DFT results

* HfZr3Se8 (space group P-4m2), at 1.5 GPa: DFT (LDA) volume 22.3 Å³ per atom
* Sn$_{7}$Ge$_{2}$Si$_{7}$ (space group P3m1), at 4 GPa: DFT (r2SCAN) volume 25.0 Å³ per atom
* Cu$_{2}$TaNbO$_{6}$ (space group R-3): DFT-PBEsol volume 10.9 Å³ per atom
* Ga$_{2}$S$_{3}$ (space group Imm2): DFT (LDA) volume 20.4 Å³ per atom [observed: Ga2S3 (Cc): volume 21.34 Å³/atom (294 K, diffraction)]
* Mg$_{3}$Zn$_{5}$O$_{8}$ (space group Pm), +2% biaxial strain in the (001) plane: PET-MAD-S 1.6 (machine-learned potential) volume 12.4 Å³ per atom
* HfSi$_{2}$O$_{6}$ (space group C222), -1.6% biaxial strain in the (100) plane: PET-OMat-S (machine-learned potential) volume 17.0 Å³ per atom
* Ni$_{3}$Zn$_{3}$Ge$_{2}$ (space group Pm): PET-OMat-S (machine-learned potential) volume 13.0 Å³ per atom
* LaAgO$_{2}$ (space group R-3m), -2% uniaxial strain along [0001]: DFT (LDA) volume 18.6 Å³ per atom
* CdZnIn$_{4}$O$_{8}$ (space group F-43m): DFT-PBE volume 13.9 Å³ per atom
* Ta$_{2}$Nb$_{3}$N$_{5}$ (space group R-3m): PET-MAD-S 1.6 (machine-learned potential) volume 10.8 Å³ per atom
* Al2BP3 (space group P3m1): DFT-PBEsol volume 17.4 Å³ per atom
* Na$_{3}$VO$_{4}$ (space group I-42m), at 4 GPa: AM05 volume 14.2 Å³ per atom
* B20 CoSi (space group P2$_{1}$3), -4.5% uniaxial strain along [110]: GFN1-xTB (tight binding) volume 11.3 Å³ per atom
* TiO$_{2}$ (space group Pnma): DFT (r2SCAN) volume 16.4 Å³ per atom [observed: TiO2 (P42/mnm): volume 10.41 Å³/atom (diffraction)]
* NiCu$_{2}$Zn (space group P4/mmm), +1.6% biaxial strain in the (001) plane: DFT-PBEsol volume 11.6 Å³ per atom [observed: unstrained NiCu2Zn (P4/mmm): volume 12.01 Å³/atom (diffraction)]
* SiGe (space group P-6m2): RPBE volume 22.6 Å³ per atom
* thortveitite-type Lu$_{2}$Si$_{2}$O$_{7}$, +1% biaxial strain in the (010) plane: DFT-PBEsol volume 12.7 Å³ per atom [observed: unstrained Lu2Si2O7 (C2/m): volume 12.51 Å³/atom (293 K, diffraction)]
* ZrSnSe$_{4}$ (space group P2/m), +3% biaxial strain in the (100) plane: DFT (LDA) volume 25.0 Å³ per atom
* HfZrGe$_{2}$S$_{8}$ (space group P422): PET-MAD-S 1.6 (machine-learned potential) volume 19.3 Å³ per atom
* CaCu$_{3}$Os$_{4}$O$_{12}$ (space group Im-3): DFT-PBE volume 10.7 Å³ per atom
* Ba$_{2}$Sc$_{4}$HfZrO$_{12}$ (space group Pm), at 8 GPa: optB88-vdW volume 12.3 Å³ per atom
* t-Te, -1.5% uniaxial strain along [11-20]: PBE+rVV10L volume 33.2 Å³ per atom [observed: unstrained Te (P3121): volume 34.00 Å³/atom (diffraction)]
* Re2WMoO12 (space group P4mm), -0.8% biaxial strain in the (001) plane: DFT-PBEsol volume 13.2 Å³ per atom
* Mg$_{2}$ZnO$_{3}$ (space group C2/m), -3% biaxial strain in the (001) plane: DFT-PBEsol volume 9.1 Å³ per atom
* sapphire (Al$_{2}$O$_{3}$), at 15 GPa: DFT-PBE volume 8.3 Å³ per atom [observed: Al2O3 (R-3c) at ambient pressure: volume 8.49 Å³/atom (diffraction)]
* PtPb (space group P63/mmc), -1% biaxial strain in the (10-10) plane: DFT-PBEsol volume 21.6 Å³ per atom [observed: unstrained PtPb (P63/mmc): volume 21.49 Å³/atom (diffraction)]
* Sc$_{3}$AlN$_{4}$ (space group Pm), +2% uniaxial strain along [100]: CHGNet 0.3.0 (machine-learned potential) volume 12.8 Å³ per atom
* C15 HfNi$_{2}$ (space group Fd-3m): DFT (r2SCAN) volume 13.4 Å³ per atom [observed: volume 13.72 Å³/atom (diffraction)]
* Ag$_{4}$CuNiSn$_{2}$ (space group Pm): DFT-PBE volume 17.6 Å³ per atom
* TaNbW$_{5}$Mo (space group R3m), -0.8% biaxial strain in the (0001) plane: DFT (r2SCAN) volume 16.2 Å³ per atom
* GeSi2 (space group Cm), -0.75% uniaxial strain along [001]: GFN1-xTB (tight binding) volume 22.7 Å³ per atom
* TiTa$_{2}$Nb$_{2}$N$_{5}$ (space group C2/m), +1% biaxial strain in the (010) plane: DFT-PBEsol volume 10.5 Å³ per atom